Nb4AuSiC2 (P-6m2), neutral C vacancy, 32-atom cell, from the pure elements; r2SCAN; formation energy 2.57 eV
Sn3TeSe3 (P21/m), neutral Se-on-Te antisite, 28-atom cell, from the pure elements; rev-vdW-DF2 (remark: doubtful: it includes the strain energy of another functional's geometry); formation energy -0.32 eV
TiTe4 (P4/mcc), (110) surface, 13.7 Å film; MACE-MPA-0 (machine-learned potential); surface energy 0.18 J/m2
cubic VMo (110) (Fd$\bar{3}$m), 8.6 Å thick film; HSE06; calculated E$_g$ 0.00 eV
monoclinic MgCd$_2$Zn$_5$O$_8$ (Pm); SevenNet-l3i5 (machine-learned potential); E$_{form}$ -1.45 eV/atom
FePt3 (P4/mmm), Na substituting for Fe, 1 in 8; r2SCAN+rVV10; ΔE$_{sub}$ 0.63 eV
rhombohedral NiTeS$_2$ (R$\bar{3}$m); MACE-MPA-0 (machine-learned potential) (remark: without LO-TO splitting); ω$_{max}$(Γ) 284 cm^-1
Ba2ZnS3 (Pnma); r2SCAN; a-axis lattice constant 12.10 Å; unit cell dimension b 4.216 Å; c lattice constant 12.66 Å [experimental value: a = 12.05, b = 4.21, c = 12.65 Å (diffraction, on the paper's own axes)]